Calculated properties

revTPSS gives Bi2Au3Ag3 (Pm, monoclinic) (at 1.5 gigapascals) a DOS within ~0.2 eV of E_F of 0.345 states/eV per atom.
PET-OMat-S (machine-learned potential) gives TiSi (Cmmm, orthorhombic) (biaxial ε_∥ = +4.5%, (010) plane) an E(ε) − E(0) of 16.13 meV per atom and a mean in-plane stress σ_∥ (positive = tensile) of 3.259 GPa.
PBEsol gives SnRuBa2O6 (Fm-3m, cubic) a density of 7.253 g/cm3, a ⟨d_NN⟩ of 2.186 angstrom, an a of 8.147 angstrom and an average nearest-neighbor distance at the 8-coordinate Ba site of 2.880 angstrom.
revTPSS gives Mo2NbGeSi5 (Cm, monoclinic) (remark: doubtful: it includes the strain energy of another functional's geometry) a heat of formation of -0.6 eV per atom.
PBE gives HfSnPb2O6 (P4mm, tetragonal) a density of 9.334 g/cm3, a ⟨d_NN⟩ of 2.162 angstrom, an a of 5.844 angstrom, a cell length c of 4.207 angstrom and a closest interatomic contact involving lead of 2.619 angstrom.
r²SCAN gives TiSi3O8 (P3m1, trigonal) an a of 5.364 angstrom, a cell length c of 8.956 angstrom, a density of 1.935 g/cm3, a ⟨d_NN⟩ of 1.623 angstrom, a min. Ti–1NN distance of 1.771 angstrom and a maximum first-shell bond length around titanium of 1.816 angstrom.
WC predicts that Sn2Ag (P6/mmm, hexagonal) (constrained to the AgBi2 lattice) has a DOS within ~0.2 eV of E_F of 0.537 states/eV per atom and a Fermi velocity averaged over the Fermi surface of 8.082 10⁵ m/s.
r²SCAN predicts that NbHf3O8 (Cmmm, orthorhombic) has a density of 9.921 g/cm3, a ⟨d_NN⟩ of 2.170 angstrom, an a of 7.116 angstrom, a cell parameter along the b axis of 10.03 angstrom, a cell length c of 3.547 angstrom and an average nearest-neighbor distance at the 8-coordinate Nb site of 2.166 angstrom.
When unstrained TiO2 (P42/mnm) is measured, the highest zone-centre phonon is 828 cm⁻¹ (300 K, polarised Raman). rigid-ion Morse (force field) predicts that brookite (TiO2) (biaxial ε_∥ = +1.5%, (100) plane) (remark: without LO-TO splitting) has an ω_max(Γ) of 841 cm⁻¹.
revPBE gives NiH (Fm-3m, cubic) a Fermi velocity averaged over the Fermi surface of 3.982 10⁵ m/s.
PET-MAD-S 1.6 (machine-learned potential) gives Sn3C (P-3m1, trigonal) a heat of formation of 0.8 eV per atom.
In experiments on TiC (Fm-3m), the volume is 10.13 Å³/atom (diffraction). LDA predicts that TiC (P6_3/mmc, hexagonal) has a volume per atom of 12 Å^3/atom.
r2SCAN+D3(BJ)-ATM gives ordered ZnSe0.75Te0.25 (P3m1, trigonal) a heat of formation of -0.7 eV per atom.
PBEsol predicts that CoRu (P4/mmm) has a C12 of 140.0 GPa, a C13 of 224.5 GPa, a C33 of 468.2 GPa, a C44 of 235.1 GPa, a maximum local spin moment of 0.371 μB and a VRH Poisson's ratio of 0.254.
PBEsol predicts that Al3Cu (P4/mmm, tetragonal) has a polycrystalline shear wave velocity of 3.603 km/s and a θ_D from elastic constants of 487.2 K.
MACE-MPA-0 (machine-learned potential) gives BaSr2Ti3O9 (P-3m1) (-2% biaxial strain in the (0001) plane) a volume per atom of 12 Å^3/atom.
PBE predicts that Co2Ta4C (Fd-3m, cubic) has a heat of formation of -0.4 eV per atom.
PBEsol gives Ni2HfSi2 (I4/mmm, tetragonal) (-1% uniaxial deformation along [001]) a volume per atom of 13 Å^3/atom.
PET-MAD-S 1.6 (machine-learned potential) predicts that VNbK6Se8 (R3, rhombohedral) has a Hill-averaged shear modulus G_H of 5.12 GPa, a modulus of elasticity (Hill average) of 14.01 GPa, a C11 of 22.54 GPa, a C12 of 17.40 GPa, a C13 of 12.41 GPa and a C33 of 29.10 GPa.
PBE gives Ti2ZrBa3O9 (Amm2, orthorhombic) (-2% uniaxial deformation along [100]) a conduction-band effective mass of 0.85 m_0.
LDA gives Ti3Zr2HfN6 (P3m1, trigonal) a DOS within ~0.4 eV of E_F of 0.380 states/eV per atom.
PBEsol predicts that NiPt2CoFe4 (Cm, monoclinic) has a DOS within ~0.2 eV of E_F of 0.851 states/eV per atom, a spin polarization near E_F of -40.19 % and a maximum local spin moment of 2.777 μB.
PBE+D3(BJ) predicts that TaNb3S4Se4 (P3m1) (+3.6% biaxial strain in the (0001) plane) (remark: doubtful: the average over energy may be far from the value at the Fermi level itself, and can even change the other way) has a DOS within ~0.4 eV of E_F of 0.692 states/eV per atom.
PBE predicts that a 2D slab of VHfS4 has a work function of 5.9 eV.
r²SCAN predicts that Al4AuMn (I422, tetragonal) has a total magnetic moment per atom of 0.4 Bohr magnetons per atom.
PBEsol predicts that a 2D slab of Ga2Se2Te (constrained to the Sb2Se2Te lattice) has a ⟨d_NN⟩ of 2.702 angstrom, a vertical distance between the top and bottom atoms of 5.831 angstrom and an average nearest-neighbor distance at the 6-coordinate Ga site of 2.777 angstrom.
PBEsol predicts that Ba2MnVSb4 (I-4m2) (remark: not the ground state) has a heat of formation of -0.4 eV per atom.
PBE predicts that ZrHf2Se6 (P-3m1, trigonal) (remark: doubtful) has a DOS within ~0.2 eV of E_F of 0.294 states/eV per atom.
rev-vdW-DF2 gives PtMoSeTe3 (P3m1, trigonal) a volume per atom of 24 Å^3/atom.
As measured, Se (P3121) has a volume of 26.10 Å³/atom (diffraction). PBE+D3(BJ) predicts that Se (P3_121, trigonal) has a volume per atom of 24 Å^3/atom.
PBEsol gives zinc-blende CdTe (F-43m, cubic) (biaxial ε_∥ = -3%, (001) plane) a lowest zone-center optical phonon frequency (negative if imaginary) of 144.3 cm⁻¹.
PBEsol predicts that La2Zr2O7 (Fd-3m) has a computed VBM–CBM gap of 3.9 eV.